Tl<sub>2</sub>Si<sub>2</sub>O<sub>5</sub> [Pbcn] by r²SCAN, without spin-orbit coupling, over all directions -> electron effective mass 0.63 m_0
Cd<sub>4</sub>OS<sub>3</sub> [Pmn2<sub>1</sub>] by HSE06 with spin-orbit coupling where it matters, over all directions -> electron effective mass 0.17 m_0
ZnSi<sub>7</sub>P<sub>2</sub> [P-4m2] by HSE06 with spin-orbit coupling where it matters, over all directions -> electron effective mass 0.34 m_0
GaAlSi4As2 [P63mc] by HSE06 with spin-orbit coupling where it matters, over all directions -> electron effective mass 0.35 m_0
CaPtTe<sub>2</sub>Cl<sub>2</sub> [P-3m1] by HSE06 with spin-orbit coupling where it matters -> electron effective mass 0.54 m_0
ordered Na<sub>0.5</sub>Li<sub>0.5</sub>Ca<sub>2</sub>SbO [I4/mmm], carriers: both by HSE06 with spin-orbit coupling where it matters, over all directions -> electron effective mass 0.20 m_0
BaMgCdAs<sub>2</sub> [Cmme], carriers: both by HSE06 with spin-orbit coupling where it matters, over all directions -> electron effective mass 0.34 m_0
Sr3Pd2O5 [Immm] by HSE06 with spin-orbit coupling where it matters, over all directions -> electron effective mass 0.49 m_0
Pb<sub>12</sub>Bi<sub>2</sub>Se<sub>15</sub> [R-3m] by HSE06 with spin-orbit coupling where it matters, over all directions -> electron effective mass 0.50 m_0
GeSi<sub>11</sub>C<sub>12</sub> [P-4m2], carriers: electrons by HSE06 with spin-orbit coupling where it matters, over all directions -> electron effective mass 0.33 m_0
cubic hafnium dioxide by r²SCAN, without spin-orbit coupling, over all directions -> electron effective mass 0.91 m_0
Cd<sub>2</sub>ZnO<sub>3</sub> [Imm2] by HSE06 with spin-orbit coupling where it matters, over all directions -> electron effective mass 0.19 m_0
B3 beryllium telluride by r²SCAN, without spin-orbit coupling -> electron effective mass 0.38 m_0
HgCdAsBr [P2/m] by r²SCAN+rVV10 -> electron effective mass 0.19 m_0
ZnSnO2 [Cmc21] by HSE06 with spin-orbit coupling where it matters, over all directions -> electron effective mass 0.47 m_0
BiTeCl (bismuth telluride chloride) [P6<sub>3</sub>mc] by HSE06 with spin-orbit coupling where it matters -> electron effective mass 0.26 m_0; vs lab value: BiTeCl (P63mc): electron mass 0.2 m_e (doped, in the basal plane, Shubnikov-de Haas oscillations)